Within AK13, GaAgSeS (Pc, no. 7) is found to have a theoretical Eg of 2.0 eV. In experiments on GaAgSeS (alloy, I-42d), the band gap is 2.33 eV (nanostructure, UV-vis absorption edge extrapolation).

The (010) surface plane of FrAsH (C2/m, no. 12) (slab thickness = 8.6 Å) was studied in hybrid DFT (HSE06), where its theoretical Eg equals 0.2 eV.

Within vdW-DF-C09, a (001) film of Ti2Co7 (about 12 Å thick, with Ir for the outermost Co) is found to have a theoretical Eg of 0.0 eV.

Within hybrid DFT (HSE06), the (101) surface of Ca3Ag2Zn (P4/mmm) (10.3 Å film) is found to have a theoretical Eg of 0.0 eV.

The (100) surface plane of ordered Mg0.5Cd0.25Zn0.25O (I-42m, no. 121) (slab thickness = 9.4 Å) was studied in DFT-PBEsol, where its theoretical Eg equals 0.2 eV.

Within hybrid DFT (HSE06), ScGe (Pnma, no. 62) is found to have a theoretical Eg of 0.0 eV.

The (100) surface plane of ZnHg2S3 (Cmc21, no. 36) (slab thickness = 12.1 Å) was studied in rMS-RPBEl, where its theoretical Eg equals 1.3 eV.

The (11-20) surface plane of HgBeS2 (R3m, no. 160) (slab thickness = 3.7 Å) was studied in DFT-PBEsol, where its theoretical Eg equals 2.4 eV.

Within TM, AlGaInSb3 (Amm2, no. 38) is found to have a theoretical Eg of 0.0 eV.

Within LDA (VWN), a sheet of CoTeI (P21/m, no. 11) (2 layers thick) is found to have a theoretical Eg of 0.4 eV.

The (010) surface of NbWMo4 (Cmm2) (4.5 Å film) was studied in hybrid DFT (HSE06), where its theoretical Eg equals 0.0 eV.

Within hybrid DFT (HSE06), the (11-20) surface plane of Y2SiSe (R-3m, no. 166) (slab thickness = 12.1 Å) is found to have a theoretical Eg of 0.0 eV.

Within hybrid DFT (HSE06), the (11-20) surface plane of Ga4HgSb4Te (R3m, no. 160) (slab thickness = 6.5 Å) is found to have a theoretical Eg of 0.8 eV.

CoIn3Au2Ni10 (Pmmm, no. 47) was studied in hybrid DFT (HSE06), where its theoretical Eg equals 0.0 eV.

Within r²SCAN+SOC, KBaMo6Te6 (P-6) is found to have a theoretical Eg of 0.0 eV.

ordered SrIn1.5Ga0.5O4 (R-3m, no. 166) was studied in DFT-PBEsol, where its theoretical Eg equals 1.8 eV.